Calculated properties

GW (G0W0@PBE) run on α-sodium cobalt oxide, at 20 GPa finished: theoretical lowest direct bandgap = 2.221 eV
GFN1-xTB (tight binding) run on Nb (niobium) finished: mean atomic volume = 19 A^3/atom [experiment: volume = 18.07 Å³/atom (diffraction)]
PBE+U run on Pb3ZrTi2O9 (Cmm2) finished: mean atomic volume = 14 A^3/atom
DFT-LDA run on ReSTe (R3m), at 2 GPa finished: mean atomic volume = 19 A^3/atom [experiment: ReSTe (F-43m) at ambient pressure: volume = 21.11 Å³/atom (296 K, diffraction)]
PET-MAD-S 1.6 (machine-learned potential) run on Y2TaNbO8 (P-4m2), -1% biaxial strain in the (100) plane finished: strain energy per atom = 2.959 meV per atom, mean in-plane normal stress in the tension-positive convention = -3.268 GPa
DFT (PBE) run on SnGe2SiO8 (Cmm2) (remark: doubtful: it includes the strain energy of another functional's geometry) finished: formation energy per atom = -1.7 eV/atom
PET-OMat-S (machine-learned potential) run on D022 NbPd3 (I4/mmm), +2.4% biaxial strain in the (100) plane, other dimensions held finished: strain energy per atom = 22.17 meV per atom, mean in-plane normal stress in the tension-positive convention = 8.752 GPa
r2SCAN meta-GGA run on In4Ga2As3Sb3 (C2), -1.2% uniaxial strain along [001] finished: mean atomic volume = 29 A^3/atom
DFT (PBE) run on Ta2AsP (P-6m2) finished: DOS within ~0.2 eV of EF = 0.157 states/eV per atom
DFT (PBEsol) run on GaSb (gallium antimonide) (Cmcm) finished: mean atomic volume = 23 A^3/atom
PBE0 run on zinc-blende boron nitride, -1% biaxial strain in the (001) plane finished: theoretical lowest direct bandgap = 11.23 eV [experiment: BN (hexagonal (layered), P63/mmc): smallest direct gap = 6.42 eV (film, 300 K, photocurrent excitation spectroscopy)]
DFT (PBE) run on Zr2VRu3Si3 (Amm2), +2% biaxial strain in the (001) plane, other dimensions held finished: theoretical band gap = 0.0 eV
LDA (VWN) run on CuI2 (copper(II) iodide) (P4/mmm) (remark: doubtful) finished: DOS within ~0.2 eV of EF = 0.592 states/eV per atom
GFN1-xTB (tight binding) run on VSi5C6 (P-4m2), at 2.5 GPa finished: mean atomic volume = 11 A^3/atom
r2SCAN meta-GGA run on HfTaO4 (I-4m2), at 12 GPa finished: DOS within ~0.2 eV of EF = 0.456 states/eV per atom
CHGNet 0.3.0+D3(BJ) (machine-learned potential) run on AuHO (Aem2), -1.6% biaxial strain in the (100) plane finished: mean atomic volume = 12 A^3/atom
LAK run on Pb2RuTaO6 (Pmm2) (remark: doubtful: it includes the strain energy of another functional's geometry) finished: formation energy per atom = -1.9 eV/atom
Stillinger-Weber (force field) run on HgZnSTe (Pmm2), +1.6% biaxial strain in the (001) plane, other dimensions held finished: lowest zone-center optical phonon frequency (negative if imaginary) = 83.45 1/cm
DFT (PBE) run on TaIrO4 (Cmmm), on the lattice of TaNbO4 finished: mean nearest-neighbour distance = 2.040 Å, average distance from the Ir site to its 6 nearest neighbors = 2.082 Å
DFT (PBE) run on GeSi2 (Cm), +0.8% uniaxial strain along [010] finished: longest Ge–X distance (X = first-shell neighbor) = 2.485 Å, mean strain normal to the load axis = -0.136 %
DFT (PBEsol) run on MgCdZn4O6 (P3m1), +0.5% uniaxial strain along [1-100] (remark: doubtful: the gap is so narrow that the bands may be inverted) finished: harmonic average of the effective mass of holes over crystal directions = 0.547 m₀
PET-OMat-S (machine-learned potential) run on TiMoN2 (P-6) (remark: without LO-TO splitting) finished: highest-frequency Γ mode without LO–TO splitting = 640 1/cm
RPBE run on LiInS2 (lithium thioindate) (R3m) finished: harmonic average of the effective mass of holes over crystal directions = 0.846 m₀
DFT (PBE) run on Ru2RhAl (P2/m), at 5 GPa finished: mean atomic volume = 14 A^3/atom
PBE+D3(BJ) run on Bi3SbTe6 (Pm), +3% biaxial strain in the (001) plane finished: strain energy per atom = 11.08 meV per atom, mean in-plane normal stress in the tension-positive convention = 1.730 GPa
DFT (PBEsol) run on AuGa3 (Amm2), +1.5% shear strain between [010] and [100] finished: theoretical band gap = 0.0 eV
DFT (PBE) run on MgCu2S2 (P-4m2), on the lattice of MgCu2Se2 finished: mean nearest-neighbour distance = 2.542 Å, average distance from the S site to its 6 nearest neighbors = 2.547 Å
DFT (PBE) run on GaAlN2 (P3m1), -2.4% biaxial strain in the (11-20) plane finished: mean atomic volume = 11 A^3/atom
DFT-LDA run on CsPt2Se3 (R-3m), +1% biaxial strain in the (10-10) plane finished: lattice constant c = 20.69 Å, mass density = 7.696 g/cm3, mean nearest-neighbour distance = 2.617 Å, smallest first-neighbour distance of selenium = 2.433 Å, longest Se–X distance (X = first-shell neighbor) = 2.512 Å, perpendicular strain ε⊥ along the (10-10) normal = -0.613 %
DFT (PBEsol) run on RhIr5Al6 (P4/mmm) finished: mean atomic volume = 13 A^3/atom
PET-OMat-S (machine-learned potential) run on InGa2As2Sb (Imm2), -1% biaxial strain in the (001) plane finished: strain energy per atom = 1.328 meV per atom, mean in-plane normal stress in the tension-positive convention = -0.758 GPa
DFT (PBEsol) run on CdMnSe2 (Pm), +3% biaxial strain in the (100) plane, other dimensions held finished: net magnetization = 0.0 Bohr magnetons per atom